First-principles data

yttrium scandium indium nitride Y2ScInN4 in Cmmm, #65, -3% uniaxial strain along [010] | DFT (r2SCAN) | E_strain: 10.18 meV atom⁻¹ | σ (uniaxial, tension positive): -8.256 GPa
calcium gold zinc germanide CaAuZn2Ge in I4mm, #107 | MACE-MPA-0 (machine-learned potential) | mean atomic volume: 19.9 Å³/atom
ZnPSe3 in R-3, #148 | r²SCAN+rVV10 | calculated band gap Eg: 1.67 eV
potassium sodium cadmium hydride KNa2CdH5 in Immm, #71 | DFT-PBEsol | static εr: 16.6
barium strontium oxide BaSrO4 in Cmmm, #65, +1% biaxial strain in the (100) plane | hybrid DFT (HSE06) | calculated band gap Eg: 4.24 eV
N3Cl in Cmc2_1, #36, at 8 GPa | DFT (LDA) | frequency of the lowest Γ-point optical mode (negative values denote imaginary frequencies): 107.4 cm-1
MgAgAs-type TiPtGe, +2% uniaxial strain along [001] | SOGGA11 | E_strain: 2.948 meV atom⁻¹ | σ (uniaxial, tension positive): 2.720 GPa
tin lead silicide Sn3PbSi2 in Imm2, #44, +2.4% biaxial strain in the (100) plane | hybrid DFT (HSE06) | electronic density of states near the Fermi level (within about 0.2 eV): 0.062 states/eV per atom | E_strain: 11.12 meV atom⁻¹ | mean in-plane stress σ∥ (positive = tensile): 2.279 GPa
Na2Mg2PSb in P4mm, #99 | PET-OMat-S (machine-learned potential) (remark: without LO-TO splitting) | ω_max(Γ): 312 cm-1
intermetallic Ba3SrMg4 in Im-3m, #229 | DFT (r2SCAN) | polycrystalline P-wave velocity: 3.230 km s⁻¹ | S-wave velocity of the polycrystalline material: 1.877 km s⁻¹ | Debye temperature (elastic): 180.3 K
intermetallic ScZr3 in Pmm2, #25 | DFT (r2SCAN) (remark: doubtful: the average over energy may be far from the value at the Fermi level itself, and can even change the other way) | electronic density of states near the Fermi level (within about 0.2 eV): 0.833 states/eV per atom | Fermi velocity averaged over the Fermi surface: 2.700 10⁵ m/s
cesium bromide CsBr2 in C2/m, #12 | DFT (r2SCAN) | static εr: 10.0
rubidium silver magnesium chloride RbAgMgCl4 in I4mm, #107 | OFR2 | mean atomic volume: 25.8 Å³/atom
lanthanum bismuth oxide La2BiO2 in I4/mmm, #139, -0.8% biaxial strain in the (001) plane | SevenNet-l3i5 (machine-learned potential) | frequency of the lowest Γ-point optical mode (negative values denote imaginary frequencies): 54.24 cm-1
BaSb2As2O11 in R-3m, #166 | MACE-MPA-0 (machine-learned potential) (remark: without LO-TO splitting) | ω_max(Γ): 960 cm-1
Ca4GeS5 in I4, #79 | hybrid DFT (HSE06) | formation energy from the elements: -1.88 eV per atom
intermetallic MoZn4 in Im-3m, #229 | MACE-MPA-0 (machine-learned potential) | bulk modulus: 65 GPa
intermetallic MgSc2Zr in P4/mmm, #123 | DFT (r2SCAN) | ab-plane electron-phonon resistivity at 300 K: 45.57 μΩ·cm | phonon contribution to the c-axis resistivity at 300 K: 104.3 μΩ·cm | electron-phonon coupling constant λ: 0.552 | electronic mean free path ℓ at 300 K: 4.717 nm
Cs2MoOCl5 in I4mm, #107 | DFT-PBEsol | Debye temperature (elastic): 140.0 K
intermetallic TiRh2 in Cmmm, #65 | rVV10 | calculated band gap Eg: 0.00 eV
Ac2SeSBr2 in P-4m2, #115 | r²SCAN+D3(BJ) | static εr: 11.7
Li7AgO4 in P-43m | DFT-PBEsol | mean atomic volume: 9.2 Å³/atom
beryllium cadmium telluride BeCd3Te4 in Cm, #8 | DFT (r2SCAN) | mean atomic volume: 31.7 Å³/atom
lithium bismuth selenide Li3BiSe4 in Cmmm, #65 | DFT-PBEsol | bulk modulus: 48 GPa
Cs2NaGaI4 in P2/m | PET-OMat-S (machine-learned potential) (remark: without LO-TO splitting) | ω_max(Γ): 106 cm-1
Mg2PbSiBi4 in I-4, #82 | r²SCAN+SOC | electronic density of states near the Fermi level (within about 0.2 eV): 0.135 states/eV per atom
molybdenum germanide Mo2Ge in P4/nmm, #129 | hybrid DFT (HSE06) | electronic density of states near the Fermi level (within about 0.2 eV): 0.558 states/eV per atom
molybdenum niobium nitride MoNb4N5 in P-6m2, #187 | PET-MAD-S 1.6 (machine-learned potential) | frequency of the lowest Γ-point optical mode (negative values denote imaginary frequencies): 98.04 cm-1
intermetallic MnFe2Ga in Fm-3m, #225, on the lattice of MnFe2Si | DFT-PBEsol | frequency of the lowest Γ-point optical mode (negative values denote imaginary frequencies): 252.3 cm-1
Mg2SeTe in P3m1 | WC | calculated lowest direct band-gap energy E_dir: 1.683 eV
intermetallic Pt2CuLi in Pmmm, #47 | LDA (VWN) | electronic density of states near the Fermi level (within about 0.2 eV): 0.755 states/eV per atom | Fermi velocity averaged over the Fermi surface: 4.004 10⁵ m/s
hcp Cu | DFT (r2SCAN) (remark: doubtful: two programs disagree under PBEsol) | elastic constant C11: 243.8 GPa | Poisson's ratio (Voigt–Reuss–Hill average): 0.343 | polycrystalline P-wave velocity: 5.078 km s⁻¹; vs experiment: Cu (Fm-3m): longitudinal speed of sound 4.76 km/s (polycrystal, 295 K); Cu (fcc, Fm-3m): Poisson's ratio 0.34 (298 K)